Computed values

Task: estimate the MACE-MPA-0 (machine-learned potential) result for BiNbO₄ in C2/c (+2% biaxial strain in the (001) plane) (remark: without LO-TO splitting).
Answer: maximum zone-center phonon frequency (no LO-TO splitting) 718 cm⁻¹
When unstrained BiNbO4 (Pnna) is measured, the highest zone-centre phonon is 894 cm⁻¹ (powder, Raman scattering at room temperature).